Ni<sub>3</sub>Te<sub>5</sub> (space group No. 12) by r2SCAN+rVV10 => cell volume per atom 21.4 Å^3/atom
Pt<sub>3</sub>MoP<sub>5</sub> (space group No. 29) by r2SCAN+rVV10 => cell volume per atom 15.5 Å^3/atom
LuVO3 (space group Pnma) by r2SCAN => cell volume per atom 10.9 Å^3/atom
SrScCoRuAg (space group Pmc21) by r2SCAN => cell volume per atom 20.8 Å^3/atom
Zr<sub>3</sub>Se<sub>7</sub> (space group No. 12) by r2SCAN+rVV10 => cell volume per atom 26.1 Å^3/atom
TaFe<sub>2</sub>Ca<sub>2</sub>N<sub>5</sub> (space group No. 62) by r2SCAN => cell volume per atom 14.2 Å^3/atom
Ti2In4Sn (space group P4/mbm) by r2SCAN => cell volume per atom 21.7 Å^3/atom
MoSnBaO<sub>6</sub> (space group No. 7) by r2SCAN => cell volume per atom 15.3 Å^3/atom
Ba3WInP4 (space group C2/c) by r2SCAN => cell volume per atom 29.6 Å^3/atom
Zr<sub>3</sub>N (space group No. 204) by r2SCAN => cell volume per atom 18.8 Å^3/atom
Mn<sub>2</sub>CaGeN<sub>4</sub> (space group No. 65) by r2SCAN => cell volume per atom 10.3 Å^3/atom
HfRhAg<sub>2</sub>O<sub>5</sub> (space group No. 1) by r2SCAN => cell volume per atom 12.9 Å^3/atom
Ti<sub>3</sub>HfO<sub>5</sub> (space group No. 9) by r2SCAN+U => cell volume per atom 11.4 Å^3/atom
1T-NbTe2 (space group P-3m1), no spin by r2SCAN+rVV10 => cell volume per atom 27.1 Å^3/atom [observed: NbTe2 (C2/m): volume = 26.20 Å³/atom (diffraction)]
Rh<sub>2</sub>Y<sub>3</sub>Ge (space group No. 62) by r2SCAN => cell volume per atom 22.4 Å^3/atom
Zr<sub>7</sub>C<sub>2</sub> (space group No. 194) by r2SCAN => cell volume per atom 19.6 Å^3/atom